Calculated properties

Formula & Symmetry & Case & Theory & Average volume per atom [Å³ per atom] & experimental value \\
\hline
C18H16N2O4 & P-1, no. 2 & -2% biaxial strain in the (100) plane & r2SCAN+D3(BJ) & 9.0 & unstrained C18H16N2O4 (P-1): volume 9.92 Å³/atom (293 K, diffraction) \\
CuGaO2 & C2, no. 5 & C2 order & PBEsol & 11.4 & CuGaO2 (R-3m): volume 11.32 Å³/atom (diffraction) \\
CGa4Br6O & R3m, no. 160 & at 1 GPa & HSE06+D3 & 28.1 & - \\
C5BCl2MnO5 & Fdd2, no. 43 & at 1 GPa & rVV10 & 15.5 & C5BCl2MnO5 (Fdd2) at ambient pressure: volume 17.30 Å³/atom (173 K, diffraction) \\